DFT results

revPBE gives ZrSiO₄ (zirconium(IV) silicate) (space group Cmmm) (remark: without LO-TO splitting) a maximum zone-center phonon frequency (no LO-TO splitting) of 808 cm^-1. In the lab, ZrSiO4 (zircon, tetragonal, I41/amd) shows a highest zone-centre phonon of 1008 cm⁻¹ (Raman spectroscopy).
LDA predicts that PtCuAl (space group F-43m) (remark: without LO-TO splitting) has a maximum zone-center phonon frequency (no LO-TO splitting) of 282 cm^-1.
PBEsol predicts that WZ indium monoarsenide ((0001)-plane biaxial strain: -3%) (remark: without LO-TO splitting) has a maximum zone-center phonon frequency (no LO-TO splitting) of 223 cm^-1. In experiments on InAs (P63mc), the highest zone-centre phonon is 217.2 cm⁻¹ (nanostructure, 78 K, Raman scattering).
AM05 predicts that PbBr2 (space group P42/mnm) (remark: without LO-TO splitting) has a maximum zone-center phonon frequency (no LO-TO splitting) of 145 cm^-1.
SevenNet-0 (machine-learned potential) predicts that HfGe₂SiO₈ (space group P3) (remark: without LO-TO splitting) has a maximum zone-center phonon frequency (no LO-TO splitting) of 1086 cm^-1.
MACE-MPA-0 (machine-learned potential) predicts that KLaTi2O6 (space group Amm2) (remark: without LO-TO splitting) has a maximum zone-center phonon frequency (no LO-TO splitting) of 739 cm^-1.
non-SCC DFTB (tight binding) gives α-quartz silicon(IV) oxide (uniaxial [11̄00] strain of +2%) (remark: without LO-TO splitting) a maximum zone-center phonon frequency (no LO-TO splitting) of 1186 cm^-1. Experimentally, unstrained SiO2 (P3221) has a highest zone-centre phonon of 1157 cm⁻¹ (1.5 K, infrared reflectivity fit).
SevenNet-l3i5 (machine-learned potential) predicts that Pd₃Ru (space group Pm3̄m) (remark: without LO-TO splitting) has a maximum zone-center phonon frequency (no LO-TO splitting) of 196 cm^-1.
PET-OMat-S (machine-learned potential) predicts that Ga3Al (space group I4/mmm) (at 4 GPa) (remark: without LO-TO splitting) has a maximum zone-center phonon frequency (no LO-TO splitting) of 208 cm^-1.
PET-MAD-S 1.6 (machine-learned potential) gives CuPt-ordered Ga2PAs (space group R3m) (+0.75% biaxial strain in the (0001) plane) (remark: without LO-TO splitting) a maximum zone-center phonon frequency (no LO-TO splitting) of 341 cm^-1.
PBE+D3 gives wurtzite aluminum monophosphide (space group P6₃mc) (pressurized to 1.5 GPa) (remark: without LO-TO splitting) a maximum zone-center phonon frequency (no LO-TO splitting) of 443 cm^-1.
PBE gives TaCu (space group P-6m2) (remark: without LO-TO splitting) a maximum zone-center phonon frequency (no LO-TO splitting) of 214 cm^-1.